Computed values

* MnCoSi in P4/nmm: DFT-r2SCAN maximum local moment m$_{max}$ 3.61 Bohr magnetons, magnetic polarization J 0.00 T, absolute value of the spin polarization at E$_{F}$ 0.0 %, ferromagnetic stabilization energy relative to the lowest competing magnetic order -76 meV per magnetic atom [measured: MnCoSi (TiNiSi type, Pnma): ordered moment 3 μB (for Mn, approximate)]
* TlFeS$_{2}$ in C2/m: DFT-r2SCAN maximum local moment m$_{max}$ 3.18 Bohr magnetons, magnetic polarization J 0.00 T, ferromagnetic stabilization energy relative to the lowest competing magnetic order -567 meV per magnetic atom [measured: ordered moment 1.85 μB (powder, for Fe, neutron diffraction)]
* CeMg2Ni in Cmcm: DFT-r2SCAN maximum local moment m$_{max}$ 0.89 Bohr magnetons, magnetic polarization J 0.00 T, absolute value of the spin polarization at E$_{F}$ 11 %, ferromagnetic stabilization energy relative to the lowest competing magnetic order -29 meV per magnetic atom
* Ba2NiReO6 in Fm-3m: DFT-r2SCAN (remark: the magnetic order is undecided) maximum local moment m$_{max}$ 1.70 Bohr magnetons, absolute value of the spin polarization at E$_{F}$ 100 % [measured: Ba2NiReO6 (six-layer hexagonal, P3m1): ordered moment 1.6 μB (for Ni, along c, neutron powder diffraction)]